Computed values

LDA predicts that RhCo (P6̄m2, no. 187) has a net magnetic moment μ of 1.04 μ_B/atom. r²SCAN gives the (010) surface plane of HfTiVN₃ (Imm2, no. 44) (film 6.5 angstroms in thickness) (remark: doubtful) a net magnetic moment μ of 0.18 μ_B/atom. PBEsol gives Mn4Fe8Co3Ni (I4mm) a net magnetic moment μ of 1.95 μ_B/atom. r²SCAN predicts that the (111) surface plane of L12 MnPt₃ (Pm3̄m, no. 221) (film 9.1 angstroms in thickness) has a net magnetic moment μ of 1.21 μ_B/atom. WC gives a (110) film of iron (~10 Å thick) a net magnetic moment μ of 2.35 μ_B/atom. PBE gives Ni₂FePt (P4/mmm, no. 123) a net magnetic moment μ of 1.17 μ_B/atom. r²SCAN predicts that trirutile cobalt tantalate has a net magnetic moment μ of 0.33 μ_B/atom. PBEsol gives the (112̄0) surface plane of MnSiSb₂ (P3m1, no. 156) (film 6.0 angstroms in thickness) a net magnetic moment μ of 0.91 μ_B/atom. PBE predicts that a sheet of CrSiS₃ (remark: not the ground state) has a net magnetic moment μ of 0.60 μ_B/atom. LDA predicts that Mn2Sb (P4/nmm) (remark: not the ground state) has a net magnetic moment μ of 1.48 μ_B/atom. In the lab, Mn2Sb (P4/nmm) shows a net moment of 0.58 μB/atom (roughly, on a bulk sample). WC predicts that Heusler VNi₂Sn (Fm3̄m, no. 225) has a net magnetic moment μ of 0.21 μ_B/atom. vdW-DF predicts that MnCo₃ (Pmmm, no. 47) has a net magnetic moment μ of 1.13 μ_B/atom. Measurements on Co0.75Mn0.25 (alloy, Fm-3m) find a saturation moment per atom of 0.5 μB (magnetisation). LDA gives the (100) surface of FeCoNi (I4mm) (3.7 Å film) a net magnetic moment μ of 1.77 μ_B/atom. PBEsol predicts that the (101) surface plane of CsFe₂As₂ (I4/mmm, no. 139) (film 3.6 angstroms in thickness) has a net magnetic moment μ of 0.87 μ_B/atom. PBE gives a (110) film of NaLaO2 (about 8 Å thick, with Dy for the outermost La) a net magnetic moment μ of 0.50 μ_B/atom. PBEsol gives the (100) surface plane of Fe₅Ni₂ (C2/m, no. 12) (film 8.2 angstroms in thickness) a net magnetic moment μ of 2.01 μ_B/atom. RPBE predicts that the (110) surface of MnZnPd2 (Pmmm) (9.0 Å film) has a net magnetic moment μ of 1.11 μ_B/atom. PBEsol gives cobalt (Fm3̄m, no. 225) a net magnetic moment μ of 1.63 μ_B/atom. As measured, it has a saturation moment per atom of 1.74 μB (fcc, saturation magnetization). PBEsol gives SnCrO₄ (Cmmm, no. 65) a net magnetic moment μ of 0.33 μ_B/atom. BLYP predicts that the (010) surface plane of PtNiCu₂ (Cm, no. 8) (film 5.3 angstroms in thickness) has a net magnetic moment μ of 0.16 μ_B/atom. LDA gives the (110) surface plane of fct iron platinum (film 7.6 angstroms in thickness) a net magnetic moment μ of 1.62 μ_B/atom. PBE predicts that Ru₃Ga (P6₃/mmc, no. 194) has a net magnetic moment μ of 0.19 μ_B/atom. LDA gives a (0001) film of Ru (about 13 Å thick, with Fe for the outermost Ru) a net magnetic moment μ of 0.82 μ_B/atom. LDA gives the (100) surface plane of BaCoNiAs₂ (I4̄m2, no. 119) (film 4.0 angstroms in thickness) a net magnetic moment μ of 0.11 μ_B/atom. r²SCAN gives the (001) surface of Cr3Se4 (C2/m) (16.8 Å film) a net magnetic moment μ of 1.43 μ_B/atom. PBE predicts that a (100) film of MoPt (about 11 Å thick ({0001} on the underlying hexagonal axes), with Co for the outermost Mo) has a net magnetic moment μ of 0.41 μ_B/atom. r²SCAN gives potassium hexaiodorhenate (Fm3̄m, no. 225) a net magnetic moment μ of 0.33 μ_B/atom. LDA gives the (100) surface plane of Fe₃Co (Pmma, no. 51) (film 4.0 angstroms in thickness) a net magnetic moment μ of 2.38 μ_B/atom. optB88-vdW predicts that a (0001) film of CoNi₂ (slab thickness ca. 12 Å, Miller indices {111} in the underlying cubic lattice, Cu substitution at the outermost Ni positions) has a net magnetic moment μ of 0.73 μ_B/atom. PW91 gives LiFe₆Si₃Ge (R3m, no. 160) a net magnetic moment μ of 0.81 μ_B/atom. r²SCAN predicts that L10 PdNi has a net magnetic moment μ of 0.60 μ_B/atom. LDA predicts that the (0001) surface plane of Fe₃Ni₂ (R3̄m, no. 166) (film 8.2 angstroms in thickness) has a net magnetic moment μ of 1.97 μ_B/atom.